Calculated properties

According to GLLB-SC, Ga2BN2P in No. 44 (-1% strain applied along the [001] axis) has a calculated Eg (direct) of 2.137 eV.
According to PBEsol, BTaO4 in F-43m has a Hill-averaged Poisson ratio of 0.378, a longitudinal wave velocity of the polycrystalline aggregate of 6.949 km s⁻¹, a transverse elastic wave velocity in the polycrystal of 3.081 km s⁻¹ and a Debye temperature (elastic) of 392.3 K.
At the PET-MAD-S 1.6 (machine-learned potential) level, In3PSb2 in No. 156 shows an elastic stiffness coefficient c44 of 19.60 GPa, a Hill-averaged Poisson ratio of 0.301, a HV (empirical estimate) of 3.338 GPa, a longitudinal wave velocity of the polycrystalline aggregate of 3.794 km s⁻¹, a transverse elastic wave velocity in the polycrystal of 2.023 km s⁻¹ and a Debye temperature (elastic) of 212.6 K.
According to SevenNet-l3i5 (machine-learned potential), GdTaSbO in P4/nmm has a ΔEf of -1.41 eV/atom.
According to HSE06, Sr2TiPbO6 in C2/m has a ΔEf of -2.46 eV/atom.
According to PET-MAD-S 1.6 (machine-learned potential), Rb2CsBr3 in No. 164 has a ΔEf of -2.11 eV/atom.
At the PBEsol level, RhFr2F5 in No. 123 (ε_biax = -2% in the (001) plane) shows a lowest q = 0 optical phonon frequency ν_opt (minus sign if imaginary) of -67.21 1/cm.
According to MACE-MPA-0 (machine-learned potential), Zn2PtO4 in Cmmm has a compression modulus of 114 GPa.
At the r2SCAN level, ordered Ba0.5Ca0.5ZnGe in No. 164 (cell parameters taken from BaCaZn2Sn2) shows a ⟨dNN⟩ of 2.939 angstrom and an average distance from the Ge site to its 3 nearest neighbors of 2.680 angstrom.
At the PBEsol level, RhNa2CsCl6 in No. 148 (at 6 gigapascals) (remark: without LO-TO splitting) shows a highest phonon wavenumber at q = 0 (without LO–TO splitting) of 354 1/cm.
At the HSE06 level, beta-nickel monoaluminide shows a DOS within ~0.2 eV of EF of 0.278 states/eV per atom and a Fermi velocity averaged over the Fermi surface of 10.98 10⁵ m/s.
At the PET-MAD-S 1.6 (machine-learned potential) level, ZrHfCN in No. 187 shows an elastic stiffness coefficient c44 of 105.4 GPa, a Hill-averaged Poisson ratio of 0.239, a longitudinal wave velocity of the polycrystalline aggregate of 6.349 km s⁻¹, a transverse elastic wave velocity in the polycrystal of 3.720 km s⁻¹ and a Debye temperature (elastic) of 532.0 K.
According to r2SCAN, RuP (ruthenium monophosphide) in No. 63 has a DOS within ~0.2 eV of EF of 0.480 states/eV per atom, a Fermi velocity averaged over the Fermi surface of 5.683 10⁵ m/s, an unscreened plasma energy averaged over polarisation directions of 5.589 eV and a direction-averaged ρλ of 10.32 10⁻¹⁶ Ω m².
At the r2SCAN level, Sn5Si2C in No. 35 (remark: without LO-TO splitting) shows a highest phonon wavenumber at q = 0 (without LO–TO splitting) of 719 1/cm.
At the HSE06+D3 level, SeO2 (selenious anhydride) in No. 26 shows a calculated band gap of 5.19 eV.
At the B3PW91 level, B20 RuGe in P213 (+2.25% biaxial strain in the (111) plane) (remark: doubtful) shows a calculated band gap of 0.96 eV. As measured, unstrained RuGe (B20 cubic, P213) has a band gap of 0.15 eV (ceramic, electrical resistivity).
According to PBEsol+SOC, VMgO3 in No. 63 (ε_biax = +1.6% in the (100) plane) has a max. atomic spin moment ms of 0.993 μ_B and a maximum absolute local orbital moment of 0.012 μ_B.
According to HSE12s, AuCrSe2 in R3m has an electron band mass of 0.33 m0.
At the PET-MAD-S 1.6+D3(BJ) (machine-learned potential) level, SO2 in P212121 (+4.5% shear strain between [001] and [010]) shows a lowest q = 0 optical phonon frequency ν_opt (minus sign if imaginary) of 54.56 1/cm.
According to r2SCAN+rVV10, GeSn3S7Se in P3m1 has a D_calc of 4.473 g/cm^3, a ⟨dNN⟩ of 2.548 angstrom, a lattice constant a of 3.623 angstrom, a unit-cell parameter c of 23.91 angstrom and an average distance from the Ge site to its 6 nearest neighbors of 2.477 angstrom.
According to r2SCAN, Cu2Au3V in No. 123 (cell parameters taken from VPd3Cu2) has a DOS within ~0.2 eV of EF of 0.565 states/eV per atom, an unscreened plasma energy averaged over polarisation directions of 5.959 eV, an in-plane Drude plasma frequency of 6.483 eV, a free-carrier plasma energy in the c direction of 4.740 eV, a direction-averaged ρλ of 8.551 10⁻¹⁶ Ω m² and a bulk resistivity × MFP, basal plane of 7.198 10⁻¹⁶ Ω m².
At the PBEsol level, BaNaSeF in No. 129 (remark: doubtful) shows a birefringence Δn (ne − no) of -0.110.
At the PBEsol level, InAg5 in No. 123 shows a ρ0λ along c of 10.42 10⁻¹⁶ Ω m².
According to PET-OMat-S+D3(BJ) (machine-learned potential), InSbTeSSe in No. 6 has a maximum zone-centre phonon frequency ω_max of the modelled cell of 272.6 1/cm.
At the r2SCAN level, CuYBC in No. 129 shows an e-ph resistivity at 300 K (I ∥ ab) of 22.96 μΩ-cm, a c-axis ρe-ph at 300 K of 49.38 μΩ-cm, an electron-phonon coupling strength λ of 0.525 and a mean free path of electrons at 300 K of 7.711 nm.
At the r2SCAN+D4 level, BiLaCs2S4 in No. 10 shows a V/N of 31.5 Å³ per atom.
At the HSE06+D3 level, BiSeBr (bismuth selenide bromide) in No. 11 (cell parameters taken from BiTeBr) shows a calculated Eg (direct) of 2.384 eV. In the lab, BiSeBr (Pnma) shows a smallest direct gap of 1.54 eV (film, room-temperature photoluminescence peak).
According to r2SCAN, AgPd2Sn in P4mm has a ΔEf of -0.19 eV/atom.
According to vdW-DF-cx, TiTaGaAl in Pmmm has a V/N of 15.8 Å³ per atom.
At the PBEsol level, Nb2Mo2CN3 in No. 25 (cell parameters taken from Ta2Nb2CN3) shows a DOS within ~0.2 eV of EF of 0.284 states/eV per atom.
According to ωB97X, ZrTiS6 in Pm has a calculated band gap of 6.10 eV.
At the HISS level, MnTiTe4 in No. 164 (at 0.5 gigapascals) shows a net spin moment of 0.52 μB/atom.